Relaxed structures from a DFT study of Au on Zr's site in Pb2ZrTiO6 (R3m)

They can include metastable forms and reference structures, such as a clean host or a free molecule. Learned potentials proposed many of the starting structures, and made any amorphous part.

A periodic cell (AuO78Pb26Ti13Zr12, charge -2, atomic moments summing to 0.9 μB), relaxed in r2SCAN:
130
Lattice="11.4679 -3.3105 4.7477 8.6009 1.6552 -9.4954 2.867 8.2762 9.4954" pbc="T T T"
O 9.849 2.503 -7.602
Ti 8.589 1.662 -6.224
O 12.913 0.674 -5.326
O 7.185 0.751 -5.317
O 10.058 0.886 -5.314
O 8.507 3.322 -5.308
Pb 11.5 3.342 -4.779
Zr 11.465 0.003 -3.867
Zr 17.195 0.01 -3.879
Zr 8.604 4.963 -3.842
O 12.938 -0.97 -2.862
O 18.639 -0.965 -2.865
O 15.627 -0.79 -2.88
O 5.779 1.759 -2.858
O 11.642 1.77 -2.89
O 10.112 4.069 -2.87
O 7.03 4.203 -2.859
O 12.776 4.229 -2.858
O 17.295 1.749 -2.836
Pb 14.356 1.644 -2.427
Pb 11.51 6.654 -2.422
Pb 8.556 1.618 -2.19
Ti 14.339 -1.641 -1.482
Ti 5.685 3.33 -1.513
Ti 11.518 3.352 -1.523
Ti 17.202 3.322 -1.447
O 10.139 2.483 -0.651
O 8.647 -0.094 -0.576
O 2.768 0.005 -0.564
O 14.309 0.007 -0.571
O 7.13 2.622 -0.61
O 12.929 7.41 -0.554
O 4.301 2.415 -0.541
O 15.833 2.413 -0.545
O 12.96 2.547 -0.541
O 18.685 2.562 -0.542
O 11.423 4.984 -0.539
O 17.12 4.972 -0.523
O 10.088 7.555 -0.536
Pb 11.156 0.159 -0.184
Pb 17.192 0.019 -0.034
Pb 5.758 0.137 -0.021
Pb 8.622 4.461 -0.04
Pb 14.341 4.983 0.016
Pb 11.444 9.879 -0.024
Zr 2.831 1.646 0.913
Zr 14.292 1.646 0.896
Zr 11.429 6.573 0.911
O 15.841 0.726 1.838
O 10.497 0.978 1.811
Au 8.527 1.169 1.796
O 5.946 -1.511 1.859
O 11.498 -1.527 1.91
O 4.163 0.535 1.925
O 6.553 1.143 1.87
O 2.961 3.389 1.915
O 14.494 3.423 1.88
O 20.151 3.436 1.895
O 7.199 5.589 1.904
O 12.975 5.703 1.887
O 18.719 5.741 1.876
O 15.672 5.861 1.921
O 11.527 8.367 1.879
O 8.843 3.389 1.96
O 9.926 5.81 1.98
O 12.965 0.779 2.056
Pb 11.305 3.196 2.248
Pb 8.526 -1.825 2.319
Pb 14.307 -1.609 2.318
Pb 17.129 3.306 2.308
Pb 5.738 3.398 2.277
Pb 8.62 8.263 2.326
Pb 14.28 8.291 2.293
Ti 5.666 0.004 3.298
Ti 11.503 -0.028 3.277
Ti 20.073 4.897 3.265
Ti 8.614 4.967 3.288
Ti 14.315 4.962 3.281
O 10.028 -0.828 4.169
O 12.908 -0.817 4.241
O 7.173 -0.729 4.183
O 11.381 1.652 4.24
O 17.06 1.686 4.171
O 7.213 4.009 4.186
O 12.983 4.061 4.236
O 18.651 4.121 4.184
O 4.327 4.217 4.222
O 15.814 4.222 4.203
O 8.487 6.623 4.206
O 14.231 6.601 4.22
O 19.995 6.641 4.166
O 5.528 1.604 4.298
O 10.057 4.217 4.268
Pb 14.351 1.685 4.73
Pb 11.499 6.603 4.719
Pb 17.187 6.58 4.721
Pb 5.712 6.666 4.726
Pb 8.643 1.67 4.807
Zr 5.754 3.328 5.628
Zr 11.493 3.298 5.622
Zr 17.26 3.29 5.634
Zr 8.602 8.281 5.646
O 15.649 2.521 6.626
O 5.825 5.08 6.637
O 11.59 5.061 6.606
O 17.31 5.051 6.631
O 4.334 7.335 6.627
O 10.071 7.309 6.64
O 12.8 7.446 6.63
O 7.026 7.49 6.631
O 7.213 2.377 6.672
O 12.955 2.353 6.658
O 9.927 2.526 6.679
Pb 14.373 4.968 7.048
Pb 11.462 0.019 7.09
Pb 8.594 4.96 7.074
Ti 14.337 1.673 8.024
Ti 5.73 6.639 8.014
Ti 11.467 6.568 7.984
O 12.934 0.776 8.942
O 10.082 5.675 8.909
O 15.837 5.7 8.938
O 12.953 5.803 8.918
O 7.201 5.867 8.944
O 18.68 5.862 8.927
O 14.275 3.308 8.951
Pb 11.486 3.322 9.469
Zr 8.597 5.006 10.386
Zr 14.336 5.026 10.38
O 12.79 4.177 11.378

A periodic cell (AuO78Pb26Ti13Zr12, atomic moments summing to 1 μB), relaxed in r2SCAN:
130
Lattice="11.4679 -3.3105 4.7477 8.6009 1.6552 -9.4954 2.867 8.2762 9.4954" pbc="T T T"
O 9.866 2.529 -7.633
Ti 8.632 1.676 -6.257
O 7.222 0.744 -5.317
O 12.948 0.7 -5.33
O 10.077 0.903 -5.319
O 8.501 3.317 -5.332
Pb 11.537 3.311 -4.823
Zr 11.5 -0.006 -3.871
Zr 17.215 0.031 -3.902
Zr 8.616 4.96 -3.867
O 12.956 -0.966 -2.861
O 18.63 -1.004 -2.873
O 15.667 -0.821 -2.892
O 5.808 1.758 -2.855
O 11.669 1.774 -2.936
O 17.317 1.758 -2.866
O 10.093 3.998 -2.894
O 7.048 4.149 -2.872
O 12.78 4.219 -2.885
Pb 8.637 1.675 -2.471
Pb 14.372 1.662 -2.45
Pb 11.456 6.653 -2.45
Ti 14.34 -1.641 -1.494
Ti 5.701 3.34 -1.522
Ti 11.539 3.345 -1.549
Ti 17.204 3.312 -1.506
O 10.191 2.336 -0.71
O 2.753 0.015 -0.579
O 14.293 0.003 -0.567
O 4.356 2.396 -0.557
O 7.256 2.604 -0.552
O 13.009 2.571 -0.594
O 18.693 2.573 -0.571
O 11.395 4.964 -0.572
O 17.116 4.974 -0.578
O 12.943 7.385 -0.566
O 10.092 7.535 -0.567
O 8.422 0.013 -0.549
O 15.848 2.393 -0.55
Pb 17.212 0.045 -0.054
Pb 11.389 0.061 -0.066
Pb 8.61 4.877 -0.057
Pb 5.77 0.011 -0.037
Pb 14.352 4.968 -0.024
Au 8.569 1.631 0.71
Zr 2.872 1.658 0.893
Zr 14.318 1.658 0.886
Zr 11.46 6.598 0.887
O 9.956 0.658 1.771
O 8.801 3.306 1.771
O 11.502 -1.531 1.892
O 4.252 0.65 1.919
O 15.805 0.7 1.91
O 6.849 0.947 1.883
O 12.717 0.879 1.859
O 2.961 3.423 1.879
O 14.473 3.407 1.87
O 20.195 3.401 1.874
O 7.222 5.584 1.871
O 18.662 5.621 1.872
O 12.954 5.666 1.877
O 9.909 5.754 1.887
O 15.656 5.836 1.878
O 11.55 8.36 1.872
Pb 11.285 3.264 2.24
Pb 14.418 -1.741 2.293
Pb 8.689 -1.535 2.254
Pb 5.863 3.216 2.257
Pb 17.19 3.377 2.301
Pb 14.383 8.264 2.291
Pb 8.636 8.447 2.267
Ti 20.077 4.983 3.249
Ti 5.733 -0.015 3.261
Ti 11.538 -0.01 3.262
Ti 8.592 5.044 3.272
Ti 14.313 4.956 3.252
O 7.239 3.999 4.143
O 10.07 -0.871 4.16
O 7.213 -0.738 4.174
O 12.931 -0.721 4.202
O 5.575 1.637 4.217
O 17.123 1.649 4.188
O 11.335 1.667 4.156
O 12.966 4.065 4.2
O 18.681 4.081 4.187
O 4.343 4.247 4.197
O 10.064 4.198 4.16
O 15.824 4.204 4.174
O 8.499 6.591 4.226
O 14.235 6.608 4.194
O 20 6.616 4.18
Pb 8.655 1.685 4.666
Pb 14.356 1.708 4.721
Pb 17.226 6.594 4.702
Pb 5.687 6.662 4.711
Pb 11.504 6.689 4.693
Zr 5.762 3.329 5.603
Zr 11.476 3.335 5.598
Zr 17.246 3.302 5.626
Zr 8.617 8.298 5.623
O 7.207 2.356 6.631
O 12.925 2.359 6.606
O 9.909 2.536 6.612
O 15.619 2.568 6.609
O 17.295 5.048 6.63
O 5.867 5.09 6.609
O 11.577 5.094 6.632
O 4.317 7.324 6.616
O 10.068 7.324 6.623
O 7.001 7.558 6.618
O 12.751 7.553 6.633
Pb 14.398 4.915 7.037
Pb 11.485 0.059 7.054
Pb 8.59 4.943 7.056
Ti 14.367 1.647 7.995
Ti 5.733 6.614 8
Ti 11.468 6.585 7.963
O 12.941 0.782 8.918
O 14.254 3.334 8.912
O 10.078 5.719 8.913
O 15.84 5.712 8.943
O 7.207 5.875 8.92
O 12.942 5.908 8.928
O 18.706 5.881 8.909
Pb 11.483 3.271 9.455
Pb 2.868 8.229 9.451
Zr 8.627 4.973 10.376
Zr 14.319 4.996 10.366
O 12.769 4.171 11.36
O 8.692 6.725 11.366

A periodic cell (AuO78Pb26Ti13Zr12, charge +2, atomic moments summing to 0.9 μB), relaxed in r2SCAN:
130
Lattice="11.4679 -3.3105 4.7477 8.6009 1.6552 -9.4954 2.867 8.2762 9.4954" pbc="T T T"
O 9.906 2.526 -7.589
Ti 8.6 1.678 -6.232
O 7.211 0.74 -5.312
O 12.957 0.751 -5.255
O 10.064 0.912 -5.286
O 8.499 3.31 -5.3
Pb 11.419 3.295 -4.784
Zr 17.204 0.029 -3.894
Zr 11.465 -0.023 -3.833
Zr 8.577 4.96 -3.841
O 18.647 -1.004 -2.872
O 15.655 -0.806 -2.871
O 11.549 1.752 -2.864
O 10.055 3.988 -2.859
O 6.994 4.194 -2.858
O 12.941 -0.978 -2.845
O 5.823 1.764 -2.833
O 17.269 1.754 -2.841
O 12.76 4.164 -2.835
Pb 8.615 1.606 -2.515
Pb 14.394 1.656 -2.42
Pb 11.422 6.671 -2.443
Ti 14.312 -1.64 -1.473
Ti 11.527 3.335 -1.541
Ti 17.191 3.323 -1.489
Ti 5.673 3.355 -1.526
O 8.363 0.075 -0.588
O 10.09 2.291 -0.576
O 4.353 2.399 -0.554
O 12.944 2.555 -0.557
O 18.678 2.579 -0.555
O 17.098 4.985 -0.553
O 12.928 7.371 -0.558
O 2.739 0.011 -0.545
O 14.267 0.007 -0.545
O 15.814 2.4 -0.531
O 7.286 2.674 -0.548
O 11.351 4.937 -0.546
O 10.076 7.54 -0.545
Pb 5.806 0.01 -0.073
Pb 11.415 0.035 -0.062
Pb 17.165 0.05 -0.052
Pb 8.585 4.906 -0.061
Pb 14.362 4.989 -0.008
Pb 11.484 9.896 -0.015
Au 8.593 1.668 0.656
Zr 2.899 1.639 0.928
Zr 14.29 1.668 0.911
Zr 11.421 6.582 0.884
Zr 17.208 6.659 0.907
O 9.907 0.642 1.729
O 7.073 1.03 1.75
O 8.817 3.306 1.757
O 5.885 -1.492 1.881
O 11.506 -1.519 1.914
O 15.77 0.682 1.919
O 4.404 0.751 1.922
O 12.688 0.89 1.879
O 2.977 3.424 1.896
O 14.434 3.422 1.904
O 20.172 3.404 1.895
O 7.211 5.57 1.874
O 18.646 5.633 1.887
O 12.96 5.72 1.889
O 9.893 5.764 1.915
O 15.649 5.849 1.9
O 11.609 8.351 1.888
Pb 14.404 -1.747 2.313
Pb 8.633 -1.476 2.259
Pb 5.865 3.165 2.258
Pb 11.297 3.266 2.266
Pb 17.2 3.402 2.322
Pb 14.189 8.154 2.296
Pb 8.578 8.452 2.291
Ti 5.65 -0.059 3.301
Ti 11.551 -0.027 3.302
Ti 14.301 4.942 3.279
Ti 20.063 5.003 3.27
Ti 8.572 5.053 3.302
O 10.069 -0.856 4.178
O 7.234 -0.703 4.162
O 12.943 -0.714 4.246
O 5.668 1.652 4.187
O 11.322 1.676 4.153
O 17.076 1.666 4.2
O 7.223 4.017 4.169
O 12.943 4.091 4.23
O 18.657 4.086 4.201
O 4.314 4.239 4.239
O 10.05 4.221 4.184
O 15.806 4.245 4.215
O 8.467 6.612 4.232
O 14.205 6.643 4.191
O 19.971 6.618 4.206
Pb 8.58 1.664 4.667
Pb 5.677 6.643 4.739
Pb 11.464 6.648 4.698
Pb 17.217 6.562 4.729
Pb 14.348 1.675 4.756
Zr 5.727 3.31 5.612
Zr 11.439 3.304 5.612
Zr 17.225 3.284 5.648
Zr 8.595 8.302 5.642
O 12.89 2.333 6.628
O 9.885 2.521 6.639
O 15.592 2.591 6.646
O 17.308 5.047 6.649
O 5.864 5.073 6.627
O 4.292 7.304 6.64
O 10.063 7.335 6.625
O 6.985 7.56 6.642
O 7.184 2.361 6.654
O 11.56 5.074 6.665
O 12.731 7.534 6.66
Pb 11.478 0.066 7.072
Pb 8.537 4.923 7.069
Pb 14.397 4.877 7.053
Ti 14.346 1.631 8.027
Ti 11.457 6.534 7.954
Ti 5.713 6.609 8.023
O 12.935 0.75 8.941
O 14.21 3.331 8.939
O 10.049 5.751 8.935
O 7.184 5.868 8.945
O 18.696 5.899 8.928
O 15.824 5.709 8.964
O 12.907 5.928 8.981
Pb 11.458 3.276 9.482
Zr 14.297 4.994 10.392
O 12.761 4.154 11.395

A periodic cell (AuO78Pb26Ti13Zr12, charge +4, atomic moments summing to 0.9 μB), relaxed in r2SCAN with forces of up to 0.10 eV/Å left:
130
Lattice="11.4679 -3.3105 4.7477 8.6009 1.6552 -9.4954 2.867 8.2762 9.4954" pbc="T T T"
O 10.092 2.279 -7.568
Ti 8.619 1.646 -6.231
O 9.958 0.683 -5.27
O 15.686 0.736 -5.304
O 7.116 0.943 -5.292
O 12.854 1.058 -5.273
O 8.751 3.304 -5.305
Pb 11.405 3.348 -4.806
Zr 17.226 0.023 -3.892
Zr 11.5 0.025 -3.84
Zr 8.573 4.963 -3.842
O 15.79 -1.023 -2.865
O 13.087 -0.762 -2.851
O 18.8 -0.772 -2.862
O 5.53 1.753 -2.882
O 7.167 3.909 -2.854
O 11.29 1.729 -2.772
O 17.052 1.757 -2.834
O 12.902 3.926 -2.81
O 10.191 4.215 -2.847
Pb 8.621 1.649 -2.513
Pb 14.397 1.617 -2.419
Pb 11.432 6.661 -2.43
Ti 14.328 -1.657 -1.467
Ti 11.495 3.326 -1.504
Ti 17.215 3.306 -1.481
Ti 5.683 3.359 -1.543
O 7.044 2.146 -0.633
O 4.19 2.641 -0.591
O 11.6 4.962 -0.554
O 3.013 -0.012 -0.503
O 14.497 0.001 -0.533
O 8.971 0.08 -0.537
O 12.787 2.378 -0.492
O 18.559 2.383 -0.519
O 15.69 2.623 -0.546
O 9.824 2.747 -0.481
O 9.967 7.329 -0.538
O 12.842 7.548 -0.523
Pb 5.781 0.017 -0.165
Pb 17.196 -0.015 -0.069
Pb 8.6 4.951 -0.144
Pb 11.391 0.053 -0.038
Pb 14.363 4.961 -0.003
Pb 11.495 9.841 -0.029
Au 8.514 1.649 0.685
Zr 2.881 1.673 0.89
Zr 14.313 1.66 0.905
Zr 11.439 6.555 0.9
Zr 17.191 6.688 0.92
O 7.293 0.452 1.689
O 10.078 1.103 1.816
O 7.906 3.242 1.769
O 11.261 -1.502 1.855
O 5.482 -1.424 1.886
O 12.827 0.719 1.946
O 15.931 0.926 1.912
O 4.697 1.386 1.904
O 14.23 3.415 1.928
O 19.905 3.403 1.901
O 10.017 5.422 1.875
O 15.788 5.649 1.935
O 7.427 5.905 1.9
O 13.07 5.891 1.925
O 18.768 5.884 1.911
O 11.343 8.326 1.908
Pb 8.676 -1.538 2.212
Pb 14.44 -1.766 2.27
Pb 11.415 3.196 2.25
Pb 17.189 3.414 2.286
Pb 14.235 8.147 2.287
Pb 8.58 8.444 2.264
Pb 5.738 3.291 2.497
Ti 11.55 -0.061 3.305
Ti 5.736 -0.037 3.289
Ti 14.323 4.928 3.312
Ti 20.078 5.001 3.269
Ti 8.634 5.071 3.273
O 6.051 1.702 4.149
O 4.219 3.834 4.144
O 7.017 4.286 4.092
O 12.813 -0.984 4.226
O 9.956 -0.691 4.164
O 11.616 1.612 4.25
O 17.424 1.605 4.18
O 9.906 3.92 4.168
O 18.564 4.249 4.207
O 12.832 4.295 4.244
O 14.482 6.623 4.217
O 20.202 6.59 4.24
O 15.686 3.971 4.274
O 8.783 6.567 4.272
Pb 8.639 1.673 4.63
Pb 14.367 1.619 4.658
Pb 5.714 6.65 4.702
Pb 17.215 6.559 4.728
Pb 11.558 6.662 4.687
Zr 11.485 3.286 5.629
Zr 17.29 3.274 5.632
Zr 8.622 8.265 5.646
Zr 5.724 3.296 5.689
O 14.013 0.098 6.605
O 16.067 1.852 6.63
O 7.369 2.627 6.644
O 13.196 2.641 6.628
O 5.607 5.07 6.618
O 12.93 7.243 6.637
O 10.072 2.323 6.69
O 17.051 4.999 6.661
O 11.294 5.065 6.679
O 7.131 7.343 6.659
O 4.43 7.538 6.678
O 10.23 7.597 6.706
Pb 11.456 -0.047 7.03
Pb 14.346 5.04 7.029
Pb 8.547 4.88 7.074
Ti 11.454 6.533 7.947
Ti 14.276 1.633 7.993
Ti 5.725 6.614 8.027
O 14.574 3.252 8.929
O 7.098 5.664 8.942
O 12.853 5.669 8.924
O 18.595 5.684 8.931
O 12.863 0.946 8.963
O 8.751 3.341 8.973
O 15.737 5.898 8.967
O 10.012 5.99 9.01
Pb 11.397 3.305 9.485
Zr 14.33 4.966 10.373
O 12.899 3.956 11.395

A periodic cell (AuO36Pb12Ti6Zr5, charge -1), relaxed in r2SCAN with forces of up to 0.20 eV/Å left:
60
Lattice="5.7339 -6.621 -4.7477 -2.867 8.2762 -4.7477 5.7339 6.621 4.7477" pbc="T T T"
O 3.775 2.712 -7.801
Ti 2.848 1.635 -6.218
O 5.654 -1.648 -5.328
O 4.291 0.891 -5.307
O 2.836 3.318 -5.307
O 1.429 5.763 -5.31
O 4.292 5.811 -5.287
O 7.143 5.791 -5.264
Pb 5.761 3.289 -4.764
Pb 2.84 -1.521 -4.726
Zr 5.788 -0.029 -3.902
Zr 2.908 4.956 -3.9
Zr 8.601 5.037 -3.919
Au -0.006 9.474 -3.376
O 1.946 9.328 -3.08
O 7.246 -1.033 -2.886
O 5.838 1.716 -2.889
O 7.173 4.011 -2.883
O 4.425 4.118 -2.874
O 1.269 4.2 -2.901
O 2.726 6.734 -2.906
O 8.657 6.74 -2.856
O 4.337 8.908 -2.854
O 4.212 -0.764 -2.812
O 7.099 8.924 -2.843
Pb 5.856 -3.34 -2.5
Pb 8.521 1.877 -2.521
Pb 0.116 6.405 -2.489
Pb 5.756 6.82 -2.485
Pb 2.902 1.545 -2.225
Ti 2.879 -1.734 -1.458
Ti 8.588 -1.594 -1.467
Ti -0.048 3.276 -1.53
Ti 5.762 3.384 -1.514
Ti 2.905 8.24 -1.508
O 1.391 2.569 -0.666
O 8.596 -0.014 -0.568
O 7.188 2.46 -0.564
O 4.372 2.57 -0.649
O 4.313 7.441 -0.562
O 1.39 7.511 -0.633
O 2.856 9.905 -0.577
O 10.057 2.409 -0.53
O 5.834 4.962 -0.512
O 7.17 7.428 -0.531
O 4.374 12.347 -0.504
O 2.898 -0.098 -0.318
Pb 5.718 0.048 -0.152
Pb 5.732 9.921 -0.058
Pb 2.857 4.456 -0.047
Zr 8.577 1.713 0.873
Zr 5.674 6.573 0.904
O 8.608 3.451 1.884
O 4.221 5.565 1.892
O 5.686 8.365 1.862
O 4.315 10.648 1.865
O 2.886 3.125 2.021
O 7.259 5.837 1.967
Pb 5.553 3.256 2.223
Pb 5.691 6.721 4.638

A periodic cell (AuO78Pb26Ti13Zr12, charge -1), relaxed in r2SCAN:
130
Lattice="11.4679 -3.3105 4.7477 8.6009 1.6552 -9.4954 2.867 8.2762 9.4954" pbc="T T T"
O 9.885 2.42 -7.637
Ti 8.606 1.705 -6.232
O 12.896 0.804 -5.314
O 7.152 0.869 -5.308
O 10.022 0.855 -5.31
O 8.587 3.355 -5.34
Pb 11.515 3.346 -4.797
Zr 17.193 0.052 -3.931
Zr 8.606 4.983 -3.861
Zr 11.461 0.016 -3.844
O 12.989 -0.885 -2.875
O 15.698 -0.871 -2.912
O 18.653 -0.908 -2.892
O 5.652 1.795 -2.872
O 11.536 1.788 -2.892
O 17.205 1.77 -2.879
O 7.085 4.128 -2.887
O 12.852 4.101 -2.891
O 10.179 4.17 -2.92
Pb 14.363 1.696 -2.453
Pb 11.513 6.623 -2.435
Pb 8.575 1.642 -2.186
Ti 14.333 -1.627 -1.503
Ti 17.193 3.348 -1.49
Ti 5.675 3.362 -1.526
Ti 11.518 3.35 -1.538
O 10.079 2.613 -0.675
O 2.856 0.023 -0.572
O 14.361 0.019 -0.596
O 4.234 2.521 -0.567
O 12.912 2.479 -0.556
O 15.773 2.484 -0.593
O 18.633 2.517 -0.567
O 7.089 2.606 -0.642
O 11.541 5.016 -0.589
O 17.17 4.984 -0.554
O 10.054 7.496 -0.552
O 12.893 7.495 -0.529
O 8.608 -0.119 -0.286
Pb 5.67 0.071 -0.108
Pb 11.482 0.079 -0.119
Pb 17.209 0.07 -0.05
Pb 8.597 4.476 -0.015
Pb 14.309 5.061 -0.002
Pb 11.447 9.87 -0.032
Zr 2.822 1.685 0.887
Zr 14.325 1.712 0.873
Zr 11.398 6.585 0.905
Au 8.594 1.214 1.363
O 6.642 1.083 1.679
O 10.547 1.097 1.674
O 5.811 -1.493 1.831
O 11.378 -1.496 1.825
O 15.886 0.848 1.819
O 4.211 0.678 1.911
O 12.977 0.668 1.923
O 2.816 3.439 1.883
O 14.385 3.446 1.898
O 20.083 3.447 1.888
O 7.252 5.602 1.906
O 9.949 5.581 1.891
O 12.987 5.789 1.882
O 15.679 5.816 1.909
O 18.718 5.787 1.881
O 11.42 8.35 1.898
O 8.584 3.13 2.028
Pb 5.885 3.264 2.242
Pb 8.595 -1.875 2.267
Pb 14.324 -1.561 2.287
Pb 11.311 3.297 2.259
Pb 17.114 3.356 2.326
Pb 14.27 8.325 2.303
Pb 8.625 8.499 2.288
Ti 5.677 -0.006 3.239
Ti 11.493 0.008 3.241
Ti 20.065 4.898 3.262
Ti 14.303 4.996 3.281
Ti 8.602 5.054 3.315
O 7.168 -0.742 4.119
O 9.993 -0.742 4.103
O 12.843 -0.871 4.181
O 5.687 1.675 4.167
O 11.482 1.67 4.189
O 17.124 1.717 4.163
O 10.024 4.149 4.219
O 4.246 4.165 4.236
O 7.177 4.164 4.228
O 12.928 4.175 4.234
O 15.778 4.206 4.201
O 18.616 4.177 4.194
O 8.637 6.639 4.218
O 20.066 6.636 4.162
O 14.279 6.654 4.214
Pb 8.614 1.704 4.732
Pb 14.339 1.725 4.737
Pb 17.175 6.564 4.713
Pb 5.712 6.666 4.742
Pb 11.485 6.688 4.766
Zr 5.749 3.348 5.6
Zr 11.466 3.348 5.61
Zr 17.277 3.274 5.649
Zr 8.603 8.326 5.65
O 7.257 2.454 6.627
O 9.962 2.456 6.643
O 12.973 2.49 6.638
O 15.656 2.511 6.622
O 5.691 5.079 6.646
O 11.457 5.119 6.621
O 17.229 5.054 6.617
O 4.368 7.423 6.638
O 7.074 7.404 6.604
O 10.107 7.473 6.71
O 12.794 7.483 6.706
Pb 14.392 4.884 7.037
Pb 11.461 0.103 7.066
Pb 8.573 4.993 7.074
Ti 14.351 1.662 8.012
Ti 11.473 6.588 8.033
Ti 5.707 6.66 8.01
O 12.859 0.89 8.906
O 14.346 3.335 8.935
O 10.033 5.739 8.908
O 12.896 5.74 8.907
O 7.155 5.806 8.923
O 15.804 5.785 8.933
O 18.656 5.816 8.903
Pb 11.473 3.323 9.453
Zr 8.586 5.003 10.382
Zr 14.334 5.005 10.366
O 12.8 4.149 11.37

A periodic cell (AuO36Pb12Ti6Zr5, charge -1), relaxed in r2SCAN with forces of up to 0.20 eV/Å left:
60
Lattice="5.7339 -6.621 -4.7477 -2.867 8.2762 -4.7477 5.7339 6.621 4.7477" pbc="T T T"
O 4.377 2.475 -7.704
O 1.629 2.484 -7.584
O 2.991 0.129 -7.542
Ti 2.796 1.598 -6.229
O 5.632 -1.667 -5.252
O 4.418 0.945 -5.323
O 3.018 3.314 -5.349
O 4.369 5.741 -5.307
O 7.178 5.763 -5.35
O 1.444 5.883 -5.261
Pb 5.591 3.283 -4.865
Pb 2.909 8.267 -4.698
Zr 5.75 -0.016 -3.863
Zr 2.793 4.902 -3.937
Zr 8.532 5.064 -3.895
O 4.117 -0.799 -2.876
O 1.317 4.057 -2.882
O 4.402 4.056 -2.927
O 3.13 6.584 -2.864
O 7.204 -0.962 -2.807
O 5.731 1.739 -2.842
O 7.146 4.054 -2.792
O 4.311 9.032 -2.831
O 1.651 8.668 -2.746
Pb 6.074 -3.426 -2.564
Pb 8.618 1.827 -2.507
Pb 5.481 6.501 -2.529
Pb -0.038 6.899 -2.521
Pb 2.83 1.688 -2.44
Ti -0.097 3.422 -1.594
Ti 2.94 -1.675 -1.52
Ti 8.614 -1.582 -1.476
Ti 5.772 3.282 -1.517
Ti 2.862 8.267 -1.439
O 1.119 2.339 -0.801
O 4.235 2.537 -0.601
O 9.865 2.583 -0.606
O 5.699 4.949 -0.58
O 4.407 7.394 -0.618
O 4.317 12.409 -0.55
O 2.829 0.03 -0.547
O 8.591 -0.022 -0.515
O 7.086 2.463 -0.472
O 2.977 9.893 -0.485
O 1.561 7.329 -0.42
O 7.28 7.463 -0.423
Pb 0.226 0.173 -0.148
Pb 2.865 4.934 -0.059
Pb 8.644 4.918 -0.054
Pb 5.523 9.9 -0.115
Au 2.963 1.683 0.721
Zr 5.702 6.607 0.845
Zr 8.677 1.641 0.897
O 2.737 3.356 1.781
O 4.179 5.659 1.841
O 5.489 8.366 1.774
O 4.305 10.706 1.813
O 8.557 3.424 1.905
O 7.136 5.697 1.953
Pb 5.823 3.454 2.29

A periodic cell (AuO36Pb12Ti6Zr5, charge -3), relaxed in r2SCAN with forces of up to 0.18 eV/Å left:
60
Lattice="5.7339 -6.621 -4.7477 -2.867 8.2762 -4.7477 5.7339 6.621 4.7477" pbc="T T T"
O 4.102 2.262 -7.591
Ti 2.836 1.662 -6.262
O 4.34 0.835 -5.303
O 2.877 3.303 -5.297
O 1.457 5.815 -5.259
O 4.31 5.754 -5.308
O 7.118 5.75 -5.319
O 5.836 -1.715 -5.208
Pb 5.719 3.35 -4.783
Pb 0.026 3.264 -4.745
Zr 5.704 0.001 -3.923
Zr 2.884 4.976 -3.863
Zr 8.613 5.002 -3.933
Au 0.536 10.273 -2.988
O 5.877 1.757 -2.909
O 1.367 4.091 -2.864
O 4.403 4.062 -2.855
O 7.11 4.087 -2.937
O 1.52 8.539 -2.921
O 4.114 9.203 -2.948
O 4.245 -0.895 -2.841
O 7.26 -0.655 -2.815
O 3.133 6.649 -2.82
O 8.554 6.595 -2.753
O 7.134 9.002 -2.722
Pb -0.159 6.909 -2.625
Pb 5.851 -3.363 -2.472
Pb 8.442 1.599 -2.526
Pb 5.809 6.592 -2.459
Pb 2.904 1.693 -2.212
Ti 2.933 -1.71 -1.538
Ti 8.622 -1.617 -1.498
Ti 5.78 3.319 -1.541
Ti -0.056 3.351 -1.529
Ti 2.913 8.201 -1.507
O 1.359 2.438 -0.675
O 4.494 2.375 -0.669
O 2.768 -0.102 -0.636
O 7.266 2.543 -0.61
O 5.826 4.973 -0.589
O 4.41 7.478 -0.591
O 2.872 9.883 -0.606
O 4.352 12.351 -0.551
O 8.549 0.01 -0.546
O 10.094 2.471 -0.503
O 1.547 7.369 -0.513
O 7.206 7.377 -0.493
Pb 0.434 0.307 -0.162
Pb 5.631 0.08 -0.092
Pb 2.686 4.882 -0.108
Pb 8.512 5.002 -0.091
Zr 8.668 1.615 0.83
Zr 5.704 6.591 0.887
O 2.396 3.696 1.789
O 8.583 3.387 1.852
O 4.204 5.675 1.871
O 7.236 5.687 1.855
O 5.713 8.345 1.858
O 4.372 10.675 1.866
Pb 5.939 3.267 2.238
